First-principles data

Compound	Symmetry	lab value	Theory	Remark	Result
YScCTe	P-3m1	-	PET-MAD-S 1.6 (machine-learned potential)	-	shear modulus (Hill average) 69.81 GPa; Young's modulus (Hill average) 166.3 GPa; elastic constant C11 175.2 GPa; elastic constant C12 40.21 GPa; elastic constant C13 47.33 GPa; elastic constant C33 188.0 GPa
Sc$_{2}$SeS$_{2}$	Pm	-	PET-MAD-S 1.6+D3(BJ) (machine-learned potential)	-	shear modulus (Hill average) 29.88 GPa; Young's modulus (Hill average) 74.65 GPa; highest zone-centre vibration of the computed cell 372.4 cm⁻¹; energy of mixing from Sc2Se3 and Sc2S3 in the P21/m structure 5.620 meV/atom; Poisson's ratio (Hill average) 0.249; longitudinal speed of sound in a polycrystal 5.086 km/s
Na$_{3}$Sr$_{3}$Zn$_{3}$Bi$_{2}$As	Imm2	-	PET-OMat-S (machine-learned potential)	-	shear modulus (Hill average) 14.39 GPa; Young's modulus (Hill average) 36.71 GPa; highest zone-centre vibration of the computed cell 155.1 cm⁻¹; energy of mixing from NaSrZnBi and NaSrZnAs in the F-43m structure -5.641 meV/atom; Poisson's ratio (Hill average) 0.276; longitudinal speed of sound in a polycrystal 3.075 km/s
zircon-type LuPO4	I41/amd	shear modulus = 73.3 GPa (Hill average of elastic constants measured by Brillouin scattering), Young's modulus = 192.1 GPa (Hill average of elastic constants measured by Brillouin scattering), C11 = 320 GPa (Brillouin scattering), C12 = 36 GPa (Brillouin scattering), C13 = 115 GPa (Brillouin scattering), C33 = 382 GPa (Brillouin scattering)	DFT (PBEsol)	-	shear modulus (Hill average) 72.15 GPa; Young's modulus (Hill average) 187.7 GPa; elastic constant C11 293.8 GPa; elastic constant C12 32.66 GPa; elastic constant C13 104.1 GPa; elastic constant C33 381.8 GPa
In3Al2N2P3	R3m	-	DFT (PBEsol)	-	shear modulus (Hill average) 39.64 GPa; Young's modulus (Hill average) 104.0 GPa; elastic constant C11 150.4 GPa; elastic constant C12 63.36 GPa; elastic constant C13 56.41 GPa; elastic constant C33 180.2 GPa
CdIn$_{2}$GeAs$_{4}$	I$\bar{4}$2m	-	DFT-LDA	-	shear modulus (Hill average) 29.22 GPa; Young's modulus (Hill average) 75.74 GPa; elastic constant C11 89.23 GPa; elastic constant C12 48.69 GPa; elastic constant C13 49.33 GPa; elastic constant C33 84.33 GPa
CsNbCl$_{6}$	R$\bar{3}$	-	PET-MAD-S 1.6 (machine-learned potential)	-	shear modulus (Hill average) 6.56 GPa; Young's modulus (Hill average) 16.52 GPa; elastic constant C11 20.30 GPa; elastic constant C12 6.57 GPa; elastic constant C13 5.55 GPa; elastic constant C33 27.61 GPa
CaAsN	P2$_{1}$/m	-	PET-OMAD-S (machine-learned potential)	-	shear modulus (Hill average) 37.64 GPa; Young's modulus (Hill average) 94.23 GPa; Poisson's ratio (Hill average) 0.252; longitudinal speed of sound in a polycrystal 5.348 km/s; transverse speed of sound in a polycrystal 3.081 km/s; elastic Debye temperature 388.6 K
LaAuSi	Pmmm	-	PET-MAD-S 1.6 (machine-learned potential)	-	shear modulus (Hill average) 39.35 GPa; Young's modulus (Hill average) 102.0 GPa; Poisson's ratio (Hill average) 0.296; longitudinal speed of sound in a polycrystal 3.959 km/s; transverse speed of sound in a polycrystal 2.131 km/s; elastic Debye temperature 248.2 K
chalcopyrite AgAlS2	I-42d	-	PET-OMAD-S (machine-learned potential)	-	shear modulus (Hill average) 18.31 GPa; Young's modulus (Hill average) 50.59 GPa; elastic constant C11 90.09 GPa; elastic constant C12 65.96 GPa; elastic constant C13 61.65 GPa; elastic constant C33 84.56 GPa
Mg$_{6}$SO$_{3}$Se$_{2}$	P1	-	SevenNet-l3i5 (machine-learned potential)	-	shear modulus (Hill average) 23.74 GPa; Young's modulus (Hill average) 63.24 GPa; highest zone-centre vibration of the computed cell 501.2 cm⁻¹; energy of mixing from Mg3S2Se and Mg3O2Se in the Cc structure 40.22 meV/atom; Poisson's ratio (Hill average) 0.332; longitudinal speed of sound in a polycrystal 5.631 km/s
Sc$_{2}$InAlN$_{4}$	R$\bar{3}$m	-	DFT (PBEsol)	-	shear modulus (Hill average) 124.0 GPa; Young's modulus (Hill average) 311.6 GPa; elastic constant C11 410.0 GPa; elastic constant C12 133.5 GPa; elastic constant C13 102.3 GPa
ZrTiZnN	P2/m	-	PET-OMat-S (machine-learned potential)	-	shear modulus (Hill average) 72.55 GPa; Young's modulus (Hill average) 180.7 GPa; highest zone-centre vibration of the computed cell 586.4 cm⁻¹; energy of mixing from Ti2ZnN and Zr2ZnN in the R-3m structure 48.83 meV/atom; Poisson's ratio (Hill average) 0.245; longitudinal speed of sound in a polycrystal 5.943 km/s
CaCdAg$_{4}$S$_{4}$	C2/m	-	DFT (PBEsol)	-	shear modulus (Hill average) 20.59 GPa; Young's modulus (Hill average) 56.61 GPa; Poisson's ratio (Hill average) 0.375; longitudinal speed of sound in a polycrystal 4.121 km/s; transverse speed of sound in a polycrystal 1.844 km/s; elastic Debye temperature 230.0 K
LaYTe$_{2}$F$_{2}$	P2/m	-	PET-MAD-S 1.6 (machine-learned potential)	-	shear modulus (Hill average) 21.41 GPa; Young's modulus (Hill average) 57.11 GPa; highest zone-centre vibration of the computed cell 407.4 cm⁻¹; Poisson's ratio (Hill average) 0.334; longitudinal speed of sound in a polycrystal 3.969 km/s; transverse speed of sound in a polycrystal 1.982 km/s
Na$_{2}$YInI$_{6}$	R3	-	PET-OMat-S (machine-learned potential)	-	shear modulus (Hill average) 4.69 GPa; Young's modulus (Hill average) 12.47 GPa; elastic constant C11 17.93 GPa; elastic constant C12 9.04 GPa; elastic constant C13 9.39 GPa; elastic constant C33 18.37 GPa
Cd3AsBr2Cl	Pm	-	PET-OMAD-S (machine-learned potential)	-	shear modulus (Hill average) 5.65 GPa; Young's modulus (Hill average) 15.01 GPa; Poisson's ratio (Hill average) 0.329; longitudinal speed of sound in a polycrystal 2.276 km/s; transverse speed of sound in a polycrystal 1.149 km/s; elastic Debye temperature 118.8 K
Ba$_{2}$PbF$_{6}$	Immm	-	SevenNet-l3i5+D3(BJ) (machine-learned potential)	-	shear modulus (Hill average) 23.73 GPa; Young's modulus (Hill average) 63.17 GPa; Poisson's ratio (Hill average) 0.331; longitudinal speed of sound in a polycrystal 4.067 km/s; transverse speed of sound in a polycrystal 2.044 km/s; elastic Debye temperature 254.2 K
HfZrO	P3m1	-	MACE-MPA-0 (machine-learned potential)	-	shear modulus (Hill average) 71.28 GPa; Young's modulus (Hill average) 188.6 GPa; elastic constant C11 287.2 GPa; elastic constant C12 135.1 GPa; elastic constant C13 127.1 GPa; elastic constant C33 248.9 GPa
ScCo$_{2}$Pb	Fm$\bar{3}$m	-	HSE03	doubtful	shear modulus (Hill average) 47.53 GPa; Young's modulus (Hill average) 120.1 GPa; elastic constant C11 123.7 GPa; elastic constant C12 64.84 GPa; elastic constant C44 65.54 GPa; Poisson's ratio (Hill average) 0.263
PtInSn	F$\bar{4}$3m	-	DFT (r2SCAN)	-	shear modulus (Hill average) 33.65 GPa; Young's modulus (Hill average) 91.48 GPa; highest zone-centre vibration of the computed cell 164.6 cm⁻¹; Poisson's ratio (Hill average) 0.359; longitudinal speed of sound in a polycrystal 3.789 km/s; transverse speed of sound in a polycrystal 1.775 km/s
YRhH$_{6}$	R$\bar{3}$m	-	PET-MAD-S 1.6 (machine-learned potential)	-	shear modulus (Hill average) 35.30 GPa; Young's modulus (Hill average) 90.62 GPa; elastic constant C11 131.2 GPa; elastic constant C12 34.49 GPa; elastic constant C13 38.99 GPa; elastic constant C33 141.2 GPa
SrTaNO$_{2}$	P4mm	-	SevenNet-l3i5 (machine-learned potential)	-	shear modulus (Hill average) 75.22 GPa; Young's modulus (Hill average) 190.2 GPa; elastic constant C11 328.1 GPa; elastic constant C12 103.8 GPa; elastic constant C13 95.33 GPa; elastic constant C33 121.3 GPa
GdAgO	P4/nmm	-	MACE-MPA-0 (machine-learned potential)	-	shear modulus (Hill average) 31.80 GPa; Young's modulus (Hill average) 82.49 GPa; elastic constant C11 117.9 GPa; elastic constant C12 60.52 GPa; elastic constant C13 39.88 GPa; elastic constant C33 99.93 GPa